Computed values

Task: estimate the DFT-PBEsol result for Y3Lu3Al2N (Fmm2).
Answer: θ_D^el 306.1 K

Q: What does DFT-HSE06 give for UIr2Si2 (P4/nmm, tetragonal) (remark: not the ground state)?
A: The electronic DOS in a window of about ±0.2 eV centered on the Fermi energy is 0.325 states/eV per atom, the spin polarization near E_F is -18.80 % and the maximum spin magnetic moment on a single atom is 2.041 μB.
Measurements on it find an ordered moment of 0.1 μB (for U, neutron diffraction).

Task: estimate the OFR2 result for W2Mn3Co (R-3m, rhombohedral).
Answer: electronic DOS in a window of about ±0.2 eV centered on the Fermi energy 1.029 states/eV per atom

Task: estimate the DFT-HSE06 result for TiTaNiAl5 (P4/mmm, tetragonal) (remark: doubtful).
Answer: formation energy -0.31 eV/atom

Task: estimate the DFT-r2SCAN result for Fe4Ir2GaSi (P-4m2, tetragonal).
Answer: net magnetization 1.37 Bohr magnetons per atom

Q: What does PBEsol+U give for RbCrSe2 (R-3m, rhombohedral) (UUDD spin arrangement)?
A: The net magnetization is 0.00 Bohr magnetons per atom.

Q: What does DFT (LDA) give for C15H10O2 (P-1, triclinic) (remark: doubtful)?
A: The effective mass of electrons is 3.35 m0.

Task: estimate the DFT-r2SCAN result for ordered In0.6Al0.4As0.4Sb0.6 (Cm, monoclinic) (biaxial ε_∥ = -1%, (001) plane).
Answer: average volume per atom 29.6 Å^3/atom

Task: estimate the HSEsol result for TaZn3 (I4/mmm, tetragonal).
Answer: electronic DOS in a window of about ±0.2 eV centered on the Fermi energy 0.499 states/eV per atom

Task: estimate the OFR2 result for A15 Nb3Si (Pm-3n, cubic) (biaxial ε_∥ = -2.25%, (001) plane).
Answer: computed bandgap energy 0.00 eV
Experimentally, unstrained Nb3Si (A15, Pm-3n) has a band gap of 0 eV (a metal, no gap).

Q: What does DFT-r2SCAN give for PoCl2 (Fm-3m, cubic)?
A: The D_calc is 5.356 g cm⁻³, the average nearest-neighbor distance is 3.043 angstrom, the a is 7.028 angstrom and the min. NN distance for Po is 3.043 angstrom.
Experimentally, PoCl2 (Pmmm) has a density of 6.5 g/cm³.

Task: estimate the DFT-HSE06 result for wolframite indium niobate (+0.5% axial strain in the [010] direction).
Answer: computed bandgap energy 4.81 eV

Task: estimate the DFT-r2SCAN result for NiAuAl4 (P3m1) (on the lattice of NiCuAl4).
Answer: reflectance at 589 nm 70.65 %, n(589 nm) 2.369, imaginary part of the refractive index at 589 nm 4.575, n(193 nm) 0.840 and imaginary part of the refractive index at 193 nm 2.256

Task: estimate the PET-MAD-S 1.6 (machine-learned potential) result for YScSn6 (P4/mmm, tetragonal).
Answer: average volume per atom 25.0 Å^3/atom

Q: What does BEEF-vdW give for Cd3In2Al (Cmmm) (-3.6% biaxial strain in the (001) plane)?
A: The electronic DOS in a window of about ±0.2 eV centered on the Fermi energy is 0.363 states/eV per atom.

Task: estimate the rigid-ion Morse (force field) result for MnZrO3 (R3c, rhombohedral) (biaxial ε_∥ = +1.5%, (0001) plane).
Answer: strain energy 4.499 meV atom⁻¹ and mean in-plane stress σ_∥ (positive = tensile) 3.864 GPa

Task: estimate the DFT-PBEsol result for Ca2AlBiO6 (R3, rhombohedral).
Answer: effective mass of electrons 0.61 m0

Task: estimate the DFT-HSE06 result for ordered MgSn0.5Si0.5N2 (I-42m, tetragonal).
Answer: average volume per atom 12.0 Å^3/atom

Q: What does DFT-PBEsol give for SrLiSeF (P4/nmm, tetragonal)?
A: The arithmetic mean of the Voigt and Reuss shear moduli is 31.22 GPa, the VRH Young's modulus is 77.42 GPa, the C11 is 105.0 GPa, the C12 is 18.70 GPa and the C13 is 33.48 GPa.

Task: estimate the DFT-r2SCAN result for Hf2CoNiSi4 (Pm, monoclinic).
Answer: mean Hf-site bond distance (CN = 16) 2.990 angstrom

Q: What does DFT-r2SCAN give for Mg6S2SeTe3 (P3m1)?
A: The average volume per atom is 28.4 Å^3/atom.

Q: What does G0W0+BSE give for H2TeNF5 (P21, monoclinic)?
A: The E_B of the lowest-lying direct exciton is 2.705 eV, the spectral position of the lowest-energy bright exciton is 4.561 eV and the refractive index at λ = 589 nm from the Bethe–Salpeter equation is 1.477.

Task: estimate the DFT-PBEsol result for Mg2Sn4CN (P-3m1).
Answer: average volume per atom 19.0 Å^3/atom

Task: estimate the r2SCAN+rVV10 result for C6H4N2Se (P21/c, monoclinic) (external pressure of 1.5 GPa).
Answer: effective mass of electrons 2.47 m0